Crystal, Space group, Case, Functional, Remark, Work function φ [eV], measured
SiP, -, "substitutional As on the Si site in a sheet, substituted fraction x = 1/32", r2SCAN meta-GGA, -, 4.5, -
tetragonal RuNi4Al5, "P4/mmm, No. 123", "(110) slab, t_film = 6.2 Å", DFT (PBEsol), -, 4.8, -
trigonal AuAg2In, "P-3m1, No. 164", "(11-20) slab, t_film = 9.1 Å", r2SCAN+rVV10, -, 4.4, -
hexagonal ZrCuAl, "P-62m, No. 189", "(10-10) slab, t_film = 5.7 Å", r2SCAN+D3(BJ)-ATM, -, 3.5, -
HfAuAl, P-6m2, "(11-20) surface, 8.8 Å film", LDA+SOC, -, 4.8, -
trigonal Co2Ni3Cu, "P-3m1, No. 164", "(0001) slab, t_film = 6.1 Å", SOGGA, -, 4.9, -
tetragonal LaRhPdP2, "P4/nmm, No. 129", "(100) slab, t_film = 6.3 Å", r2SCAN+SOC, -, 3.9, -
IrSi, P21/c, "(010) surface, 20.5 Å film", r2SCAN meta-GGA, -, 4.7, IrSi (Pnma): work function = 5.08 eV (photoemission in UHV)
YCo4Sn6, I-42m, "(001) surface, 13.9 Å film", DFT (PBEsol), -, 4.7, -
hexagonal Ti2Co3Si, "P63/mmc, No. 194", "(10-10) slab, t_film = 12.4 Å", HISS, "doubtful: the run may have ended in a false, metastable or unconverged electronic or spin state", 4.3, -
NiCuAl2, R3m, "(11-20) surface, 6.8 Å film", SOGGA, -, 4.2, -
trigonal Ca2Pd6Sn, "P-3m1, No. 164", "(0001) slab, t_film = 6.0 Å", HSE06 hybrid DFT, -, 4.2, -
Rh2In2Sn, P4/mbm, "(100) surface, 10.6 Å film", v2-sregTM, -, 4.5, -
tetragonal Hf4RuRh3, "I4/mmm, No. 139", "(100) slab, t_film = 4.5 Å", HISS, -, 4.0, -
NiAgSe3, -, "(010)-oriented slab, ~12 Å thick, indexed on the ordered crystal's axes", DFT-LDA, -, 5.2, -
tetragonal Au2Cu, "I4/mmm, No. 139", "(001) slab, t_film = 22.9 Å", r2SCAN meta-GGA, -, 4.9, -